First-principles data

With HSE06 hybrid DFT, we obtain for TiSiC2 [#115] (uniaxial ε_[110] = -1.5%, ε⊥ = 0) a calculated smallest direct gap of 1.596 eV.

With vdW-DF2, we obtain for Hf2SnSSe5 [#156] (+2.4% strain applied along the [11-20] axis) a calculated smallest direct gap of 0.854 eV.

Calculations on Be2CdZn2Te5 [#160] with HSE06 hybrid DFT yield a calculated smallest direct gap of 2.353 eV and a hole effective mass (harmonic mean over directions) of 0.374 mₑ.

With HSE06 hybrid DFT, we obtain for YScAl2N4 [#99] a calculated smallest direct gap of 1.269 eV.

With WC, we obtain for Zn6TiO8 [#225] (+0.75% strain applied along the [111] axis) a calculated smallest direct gap of 1.591 eV.

With HISS, we obtain for RhAsSe [#198] a calculated smallest direct gap of 2.341 eV.

With RS-DDH, we obtain for ordered Mg1.5Zn0.5SiO4 [#8] (+1% strain applied along the [001] axis) a calculated smallest direct gap of 6.986 eV.

With HSE06 hybrid DFT, we obtain for PdGeS4 [#10] a calculated smallest direct gap of 1.511 eV and a hole effective mass (harmonic mean over directions) of 1.068 mₑ.

Calculations on chalcopyrite MgSiN2 [I-42d] (+4.5% uniaxial strain along [110], other dimensions held) with PBEsol0 yield a calculated smallest direct gap of 5.532 eV. When MgSiN2 (Pna21) is measured, the smallest direct gap is 6.35 eV (film, optical transmittance).

With GW (G₀W₀@r²SCAN), we obtain for AsSI (arsenic sulfoiodide) [#156] a calculated smallest direct gap of 2.129 eV.

With GGA-PBEsol, we obtain for akimotoite (magnesium metasilicate) [#148] a calculated smallest direct gap of 6.139 eV. When MgSiO3 (enstatite, Pbca) is measured, the band gap is 8.8 eV (300 K, normal-incidence specular reflectance).

Calculations on SrGeSeO6 [#149] (in the unit cell of SrGeTeO6) with evGW0@r²SCAN yield a calculated smallest direct gap of 5.179 eV.

With SOGGA11-X, we obtain for NaHO [#36] a calculated smallest direct gap of 7.605 eV.

Calculations on Ga2AlP2Sb [Imm2] with DD-RSH-CAM yield a calculated smallest direct gap of 1.382 eV.

With r2SCAN meta-GGA, we obtain for AgInZrSe3 [#11] a calculated smallest direct gap of 0.650 eV.

With r²SCAN+D4, we obtain for ordered In1.5Al0.5S3 [#8] (in the unit cell of In3AlSe6) a calculated smallest direct gap of 1.476 eV.

Calculations on Mg2AgInS4 [#8] with HSE06 hybrid DFT yield a calculated smallest direct gap of 1.761 eV.

Calculations on α-elemental boron (P = 2.5 GPa) with AM05 yield a calculated smallest direct gap of 1.835 eV. In experiments on B (amorphous), the smallest direct gap is 2.08 eV (298 K, onset of direct absorption, tentative assignment, 0.37 um film, optical absorption).

With HSE06 hybrid DFT, we obtain for Al2B5N6P [#160] (remark: doubtful) a calculated smallest direct gap of 2.139 eV.

Calculations on NaLaSSe [#160] with r²SCANh yield a calculated smallest direct gap of 3.736 eV.

With r2SCAN meta-GGA, we obtain for Sc2CF2 MXene [P-3m1] (on the lattice of In2CF2) a calculated smallest direct gap of 1.898 eV.

With HSE06 hybrid DFT, we obtain for SrSnSe2 [#166] a calculated smallest direct gap of 1.582 eV.

With HSE06 hybrid DFT, we obtain for half-Heusler ScAuSn (P = 8 GPa) a calculated smallest direct gap of 1.931 eV.

With PBEsol0, we obtain for BeSe (beryllium selenide) [#136] (+1% strain applied along the [001] axis) a calculated smallest direct gap of 4.766 eV, an energy relative to the unstrained structure of 0.678 meV per atom and a uniaxial stress σ (positive in tension) of 1.410 GPa. When unstrained BeSe (zincblende, F-43m) is measured, the smallest direct gap is 5.5 eV (direct gap at zone centre).

With r²SCAN+D4, we obtain for K2Na2OSe [#99] (under biaxial strain of -1.6% in the (100) plane) a calculated smallest direct gap of 2.482 eV.

With DFT-LDA, we obtain for LiLaAg2P2 [#164] a calculated smallest direct gap of 0.902 eV.

Calculations on 3R-molybdenum(IV) sulfide (P = 4 GPa) with HSE06+D3(BJ) yield a calculated smallest direct gap of 2.454 eV.

With LC-ωPBE, we obtain for ordered Cd0.75Hg0.25S0.25Te0.75 [#156] a calculated smallest direct gap of 5.058 eV.

With HSE06 hybrid DFT, we obtain for ordered AlAs0.5Sb0.5 [#31] (P = 3 GPa) a calculated smallest direct gap of 1.380 eV.

With CAM-B3LYP, we obtain for Ca2MgO3 [#71] (P = 3 GPa) a calculated smallest direct gap of 9.316 eV.

Calculations on BeMg2Zn2Te5 [#160] (uniaxial ε_[1-100] = +2.4%, ε⊥ = 0) with DSH yield a calculated smallest direct gap of 3.017 eV.

With DFT-LDA, we obtain for ZrAuIn [#216] ((111) biaxial strain, ε∥ = -2.25%, ε⊥ = 0) a calculated smallest direct gap of 0.478 eV.